formula	symmetry	system	experiment	functional	remark	result
GeSe2	I-42d	-	-	CAM-B3LYP	-	cell volume per atom 29.5 Å^3/atom
MnVNbZr	P4/mmm, #123	1 + 1 superlattice	-	BEEF-vdW	-	ΔE_f 0.04 eV/atom
ordered Zr0.5Ti0.5Mn2	F-43m, #216	-	-	BLYP	-	DOS within ~0.4 eV of E_F 1.235 states/eV per atom; DOS spin polarization near E_F 20.52 %; largest local spin magnetic moment μ_spin 0.701 μB
WB2 (tungsten diboride)	R-3m, #166	-	-	PBEsol	-	ΔE_f -0.38 eV/atom
ordered MgSnSb0.5P0.5As	P1, #1	2 + 2 superlattice	-	HSE06	-	ΔE_f -0.33 eV/atom
RhNa2SbSe4	P21/m, #11	2 + 2 superlattice	-	r2SCAN	-	cell volume per atom 23.4 Å^3/atom
Zr8Cu2AsP	P422	1 + 1 superlattice	-	r2SCAN	-	ΔE_f -0.58 eV/atom
Pt2Al3	P-3m1	-	formation enthalpy = -475 kJ/mol (quoted from the de Boer and Pretorius compilations)	r2SCAN	-	ΔE_f -1.09 eV/atom
PtPdSr6Ba4	Pmmm, #47	1 + 1 superlattice	-	r2SCAN	-	mass per unit volume 3.737 g/cm³; mean NN distance 3.489 Å; cell parameter a 4.503 Å; b-axis length 6.020 Å; lattice parameter c 22.56 Å; average distance between Pd and its 6 nearest neighbours 3.039 Å
Cd2Pd3Ni3	P-3m1, #164	2 + 2 superlattice	-	rev-vdW-DF2	doubtful: it includes the strain energy of another functional's geometry	ΔE_f -0.05 eV/atom
InSH	Pm, #6	-	-	LDA	-	hole effective mass m_h* harmonically averaged over directions 0.964 m_e
PtNiMo2	Pmm2, #25	1 + 1 superlattice	-	LDA	-	DOS within ~0.4 eV of E_F 0.770 states/eV per atom